Compound, Space group, Case, Functional, Remark, Maximum zone-center phonon frequency (no LO-TO splitting) [cm^-1], experimental value
ScAgOSe, "P4/nmm, #129", -, PBEsol, without LO-TO splitting, 518, -
wurtzite SiC, -, applied [112̄0]–[11̄00] shear of +3.6%, PBEsol, without LO-TO splitting, 829, "unstrained SiC (3C (zinc blende), F-43m): highest zone-centre phonon = 797.5 cm⁻¹ (292 K, FTIR reflectance)"